r2SCAN+U run on Dy2CoS2O14Te2 (space group P-1, #2), at 300 K finished: phonon thermal conductivity along the a axis = 2.7 W/m-K, κL along b = 1.9 W/m-K, lattice thermal conductivity along the c axis = 1.9 W/m-K
r2SCAN+rVV10 run on AgPdBa4 (space group C2/c, #15) finished: EFG tensor eigenvalue Vzz for Pd = 0.83 ×10²¹ V/m², EFG asymmetry parameter η at the Pd site = 0.68, magnitude of the Pd quadrupole coupling constant = 13.3 MHz, highest-frequency Pd NQR line = 3.70 MHz, EFG tensor eigenvalue Vzz for Ag = 1.82 ×10²¹ V/m², EFG asymmetry parameter η at the Ag site = 0.51
r2SCAN meta-GGA run on LaC2IO6 (space group C2/c, #15), at 300 K finished: phonon thermal conductivity along the a axis = 3.2 W/m-K, κL along b = 2.6 W/m-K, lattice thermal conductivity along the c axis = 4.4 W/m-K
MS2 run on body-centered cubic K finished: speed of sound for longitudinal waves = 2.46 km/s, transverse sound speed cT = 1.22 km/s, Debye temperature θD = 90.0 K; vs experiment: longitudinal speed of sound = 2600 m/s (bcc, 293 K), transverse speed of sound = 1.22 km/s (293 K), Debye temperature = 91 K (compiled low-temperature limit)
r2SCAN with spin–orbit coupling run on Li2MnVP2O8 (space group P21/m, #11) finished: orbital magnetic moment of manganese with spins along [1 0 0.29] = 0.002 μB, orbital magnetic moment of vanadium with spins along [1 0 0.29] = -0.028 μB, orbital magnetic moment of manganese with spins along [1 0 −0.70] = 0.002 μB, orbital magnetic moment of vanadium with spins along [1 0 −0.70] = -0.028 μB
r2SCAN with spin–orbit coupling run on Pt3Fe2W (space group P4/mmm, #123) finished: MCA constant = -0.48 MJ/m³, magnetic anisotropy energy (MAE) = -0.13 meV per magnetic atom
r2SCAN meta-GGA run on Zn3IrTi (space group P21/m, #11), Ir-193 Mossbauer data finished: quadrupole splitting ΔEQ of Ir = 2.38 mm/s, EFG tensor eigenvalue Vzz for Ir = 15.3 ×10²¹ V/m², EFG asymmetry parameter η at the Ir site = 0.24
r2SCAN meta-GGA run on Li4PtIrO6 (space group C2) finished: magnitude of the Ir spin magnetic moment with spin-orbit coupling = 0.17 μB